Simulation summary

Compound, Symmetry, System, Method, Remark, Result, measured
C6N6O3, "P21/c, no. 14", -, HSEsol, -, calculated VBM–CBM gap 5.02 eV, -
tin monotelluride, "P63/mmc, no. 194", -, r2SCAN meta-GGA, -, average DOS within approximately ±0.2 eV of the Fermi level 0.148 states/eV per atom; average electron speed at the Fermi level 5.956 10⁵ m/s, -
C15 PuNi2, Fd-3m, -, r2SCAN meta-GGA, -, volume 14.9 A^3/atom, volume = 15.29 Å³/atom (diffraction)
C6F4I2, "P21/c, no. 14", at a pressure of 0.5 GPa, rVV10, -, calculated direct band gap 2.600 eV, -
C2H4N2Se2, P21/c, at 0.5 GPa, HSE06+D3, -, calculated direct band gap 2.741 eV; hole effective mass (harmonic mean over directions) 1.259 mₑ, -
Au3InNi, "I4mm, no. 107", -, r2SCAN meta-GGA, -, average DOS within approximately ±0.2 eV of the Fermi level 0.504 states/eV per atom, -
Hf2SnSSe5, P3m1, -, r2SCAN+D3(BJ), -, volume 25.0 A^3/atom, -
Ni2ScTi, "P4/mmm, no. 123", -, HSE06 hybrid DFT, doubtful: it includes the strain energy of another functional's geometry, heat of formation -0.42 eV/atom, -